DFT (r2SCAN) gives 2H delafossite CuGaO₂ a Voigt–Reuss–Hill shear modulus of 66.49 GPa, a Young's modulus (Voigt–Reuss–Hill average) of 177.0 GPa, a C11 of 260.8 GPa, a C12 of 92.47 GPa and a C13 of 106.5 GPa. PET-OMat-S (machine-learned potential) predicts that monoclinic intermetallic Fe₅Ni₃ in C2 has a Voigt–Reuss–Hill shear modulus of 53.50 GPa, a Young's modulus (Voigt–Reuss–Hill average) of 144.2 GPa, a ν (Hill average) of 0.348, a longitudinal sound velocity vl (polycrystalline) of 5.252 km s⁻¹, a shear sound speed (polycrystalline) of 2.536 km s⁻¹ and a Debye temperature from elastic constants of 377.5 K. DFT-PBE predicts that cubic CsPbCl₃ has a Voigt–Reuss–Hill shear modulus of 9.43 GPa, a Young's modulus (Voigt–Reuss–Hill average) of 24.78 GPa, a C11 of 50.13 GPa, a C12 of 8.24 GPa and a C44 of 5.16 GPa. Experimentally, it has a shear modulus of 5.67 GPa (cubic perovskite, single crystal, 323 K, isotropic Hill average from single-crystal elastic constants, ultrasonic pulse) and a C44 of 5.04 GPa (by ultrasound). DFT-PBEsol gives trigonal HgZn₅SeTe₅ in P3m1 a Voigt–Reuss–Hill shear modulus of 18.16 GPa, a Young's modulus (Voigt–Reuss–Hill average) of 48.54 GPa, a C11 of 76.48 GPa, a C12 of 38.15 GPa, a C13 of 29.60 GPa and a C33 of 97.57 GPa. PET-OMAD-S (machine-learned potential) predicts that trigonal Sn₅C₄Ge in P3m1 (remark: doubtful: it relaxed to a cell whose proportions differ from the given one's by over 8%) has a Voigt–Reuss–Hill shear modulus of 45.68 GPa, a Young's modulus (Voigt–Reuss–Hill average) of 119.5 GPa, a C11 of 170.3 GPa, a C12 of 73.65 GPa, a C13 of 65.89 GPa and a C33 of 182.2 GPa. rigid-ion Morse (force field) predicts that Ba2SrZr3O9 in Cmmm has a Voigt–Reuss–Hill shear modulus of 102.5 GPa, a Young's modulus (Voigt–Reuss–Hill average) of 258.7 GPa, a ν (Hill average) of 0.261, a longitudinal sound velocity vl (polycrystalline) of 7.337 km s⁻¹, a shear sound speed (polycrystalline) of 4.170 km s⁻¹ and a Debye temperature from elastic constants of 564.2 K. DFT-PBEsol predicts that rhombohedral SnSi₅N₈ in R3̄m has a Voigt–Reuss–Hill shear modulus of 211.3 GPa, a Young's modulus (Voigt–Reuss–Hill average) of 504.1 GPa, a C11 of 583.7 GPa, a C12 of 137.2 GPa and a C13 of 101.5 GPa. SevenNet-0 (machine-learned potential) predicts that monoclinic hafnium tantalum oxide (HfTaO₄) in P2₁/c has a Voigt–Reuss–Hill shear modulus of 58.51 GPa, a Young's modulus (Voigt–Reuss–Hill average) of 160.0 GPa, a ν (Hill average) of 0.367, a longitudinal sound velocity vl (polycrystalline) of 5.438 km s⁻¹, a shear sound speed (polycrystalline) of 2.492 km s⁻¹ and a Debye temperature from elastic constants of 360.9 K. PET-OMat-S (machine-learned potential) predicts that monoclinic intermetallic PtAgCu₄ in Cm has a Voigt–Reuss–Hill shear modulus of 36.90 GPa, a Young's modulus (Voigt–Reuss–Hill average) of 102.1 GPa, a ν (Hill average) of 0.384, a longitudinal sound velocity vl (polycrystalline) of 4.139 km s⁻¹, a shear sound speed (polycrystalline) of 1.799 km s⁻¹ and a Debye temperature from elastic constants of 253.9 K. DFT-PBE predicts that hexagonal diamond Sn has a Voigt–Reuss–Hill shear modulus of 21.73 GPa, a Young's modulus (Voigt–Reuss–Hill average) of 53.90 GPa, a C11 of 66.43 GPa, a C12 of 21.80 GPa, a C13 of 14.51 GPa and a C33 of 76.98 GPa. Experiment gives Sn (I41/amd) a Young's modulus of 44.3 GPa (tensile). Experiment gives Sn (β, I41/amd) a shear modulus of 18 GPa. MACE-MPA-0 (machine-learned potential) predicts that wurtzite SiGe in P63mc has a Voigt–Reuss–Hill shear modulus of 46.43 GPa, a Young's modulus (Voigt–Reuss–Hill average) of 116.0 GPa and a total-energy difference E − E_Pmna of 21.99 meV atom⁻¹. DFT-PBE predicts that cubic SrSnO₃ has a Voigt–Reuss–Hill shear modulus of 89.42 GPa, a Young's modulus (Voigt–Reuss–Hill average) of 222.3 GPa, a C11 of 279.5 GPa, a C12 of 76.74 GPa and a C44 of 82.24 GPa. DFT (LDA) gives cubic cesium tin bromide (CsSnBr₃) in Pm3̄m (fixed CsSnI₃ cell) a Voigt–Reuss–Hill shear modulus of 7.01 GPa, a Young's modulus (Voigt–Reuss–Hill average) of 17.67 GPa, a C11 of 30.79 GPa, a C12 of 3.05 GPa and a C44 of 4.27 GPa. PET-OMat-S (machine-learned potential) gives rhombohedral intermetallic CoNi₂Fe₂ in R3m a Voigt–Reuss–Hill shear modulus of 60.53 GPa, a Young's modulus (Voigt–Reuss–Hill average) of 161.7 GPa, a C11 of 278.1 GPa, a C12 of 130.4 GPa, a C13 of 82.07 GPa and a C33 of 333.7 GPa. PET-MAD-S 1.6 (machine-learned potential) predicts that hexagonal strontium titanium zinc germanide (SrTiZn₆Ge₃) in P6̄ has a Voigt–Reuss–Hill shear modulus of 34.04 GPa, a Young's modulus (Voigt–Reuss–Hill average) of 89.20 GPa, a C11 of 123.1 GPa, a C12 of 65.82 GPa, a C13 of 49.86 GPa and a C33 of 128.7 GPa. DFT (r2SCAN) gives orthorhombic SnSiO₄ in C222₁ a Voigt–Reuss–Hill shear modulus of 16.74 GPa, a Young's modulus (Voigt–Reuss–Hill average) of 34.00 GPa, a ν (Hill average) of 0.016, a longitudinal sound velocity vl (polycrystalline) of 3.065 km s⁻¹, a shear sound speed (polycrystalline) of 2.150 km s⁻¹ and a Debye temperature from elastic constants of 275.1 K. GFN1-xTB (tight binding) predicts that fcc Ir has a Voigt–Reuss–Hill shear modulus of 109.4 GPa, a Young's modulus (Voigt–Reuss–Hill average) of 280.0 GPa, a C11 of 350.1 GPa, a C12 of 142.5 GPa and a C44 of 113.3 GPa. In experiments on it, the shear modulus is 210 GPa (fcc), the Young's modulus is 520 GPa (fcc), the C11 is 599.47 GPa (single crystal, 298 K), the C12 is 242 GPa (fcc, 298 K) and the C44 is 256 GPa (fcc, 298 K). PET-OMat-S (machine-learned potential) predicts that tetragonal lithium iron copper oxide (Li₂FeCuO₄) in I4̄m2 has a Voigt–Reuss–Hill shear modulus of 81.29 GPa, a Young's modulus (Voigt–Reuss–Hill average) of 202.0 GPa, a C11 of 255.5 GPa, a C12 of 96.08 GPa, a C13 of 79.79 GPa and a C33 of 178.2 GPa. SevenNet-0 (machine-learned potential) gives rhombohedral scandium aluminum oxide (ScAlO₃) in R3 (R3 ordering, 50% unlike pairs) a Voigt–Reuss–Hill shear modulus of 89.95 GPa, a Young's modulus (Voigt–Reuss–Hill average) of 234.0 GPa, a maximum phonon frequency at Γ (simulation cell) of 732.4 cm⁻¹, a configurational energy (R3c ordering taken as zero) of 28.01 meV atom⁻¹, a ν (Hill average) of 0.300 and a longitudinal sound velocity vl (polycrystalline) of 9.031 km s⁻¹. Experiment gives ScAlO3 (Pnma) a longitudinal speed of sound of 9.25 km/s (polycrystal, bulk density 4.15 g/cm3). Experiment gives ScAlO3 (perovskite, Pnma) a shear modulus of 140 GPa (isotropic aggregate). PET-OMat-S (machine-learned potential) predicts that orthorhombic VWGe₂Si₂ in Amm2 has a Voigt–Reuss–Hill shear modulus of 124.5 GPa, a Young's modulus (Voigt–Reuss–Hill average) of 298.7 GPa, a ν (Hill average) of 0.200, a longitudinal sound velocity vl (polycrystalline) of 6.258 km s⁻¹, a shear sound speed (polycrystalline) of 3.833 km s⁻¹ and a Debye temperature from elastic constants of 519.6 K. PET-OMat-S (machine-learned potential) predicts that trigonal indium gallium antimonide (In₅GaSb₆) in P3m1 has a Voigt–Reuss–Hill shear modulus of 19.05 GPa, a Young's modulus (Voigt–Reuss–Hill average) of 49.18 GPa, a C11 of 65.01 GPa, a C12 of 28.76 GPa, a C13 of 21.54 GPa and a C33 of 79.46 GPa. PET-OMat-S (machine-learned potential) gives trigonal HfSiC₂ in P3m1 a Voigt–Reuss–Hill shear modulus of 50.66 GPa, a Young's modulus (Voigt–Reuss–Hill average) of 137.7 GPa, a C11 of 286.7 GPa, a C12 of 91.89 GPa, a C13 of 93.79 GPa and a C33 of 342.7 GPa. PET-OMat-S+D3(BJ) (machine-learned potential) predicts that marcasite-type FeSe₂ in Pnnm has a Voigt–Reuss–Hill shear modulus of 99.86 GPa and a Young's modulus (Voigt–Reuss–Hill average) of 241.7 GPa. DFT-PBEsol predicts that tetragonal potassium magnesium phosphide (KMgP) in P4/nmm has a Voigt–Reuss–Hill shear modulus of 21.70 GPa, a Young's modulus (Voigt–Reuss–Hill average) of 53.30 GPa, a C11 of 78.82 GPa, a C12 of 8.81 GPa and a C13 of 18.80 GPa.